DFT results

We ran HSE06 on MgZnSeS (P1) and found that its ρ_calc is 3.714 g cm⁻³, its average nearest-neighbor distance is 2.411 Å, its a-axis lattice constant is 3.864 Å, its lattice parameter b is 6.245 Å, its lattice constant c is 7.664 Å and its average nearest-neighbor distance at the 4-coordinate Zn site is 2.445 Å. When SnSi₃ (R3m) (-1.6% biaxial strain in the (0001) plane) is calculated with SevenNet-l3i5 (machine-learned potential), the strain energy per atom is 4.796 meV atom⁻¹ and the direction-averaged in-plane stress σ_ip (positive for tension) is -2.033 GPa. When VRuCu₂ (P4/mmm) is calculated with SOGGA, the enthalpy of formation is 0.02 eV/atom. We ran PET-MAD-S 1.6 (machine-learned potential) on KIF₂ (P6₃/mmc) (+3% biaxial strain in the (10-10) plane) and found that its strain energy per atom is 4.641 meV atom⁻¹ and its direction-averaged in-plane stress σ_ip (positive for tension) is 0.896 GPa. We ran r²SCAN on orthorhombic cadmium stannate (-1.2% biaxial strain in the (100) plane) and found that its strain energy per atom is 2.889 meV atom⁻¹ and its direction-averaged in-plane stress σ_ip (positive for tension) is -3.078 GPa. In the lab, Ca2CdP2 (Cmc21) shows a volume of 23.95 Å³/atom (296 K, diffraction). We ran r²SCAN on Ca₂CdP₂ (P3m1) and found that its average volume per atom is 24.4 Å^3/atom. We ran SG4 on hR24-tungsten triboride and found that its B_0 is 304 GPa. We ran TM on GeSi₅C₂ (P3m1) and found that its calculated bandgap is 0.00 eV. We ran N12 on Zr₄C₂TeSe (P6̄m2) and found that its average volume per atom is 16.5 Å^3/atom. We ran SevenNet-0 (machine-learned potential) on Y₃In₃Bi₂O₁₄ (C2) and found that its highest phonon frequency at q = 0 for the cell used in the calculation is 705.3 cm-1. When SrCu3O4 (Cmmm) (-1.5% uniaxial strain along [010], other dimensions held) is calculated with r²SCAN, the magnetization M is 0.12 μB per atom. We ran PBEsol on Ti₄VPd₃ (P4/mmm) and found that its B_0 is 167 GPa.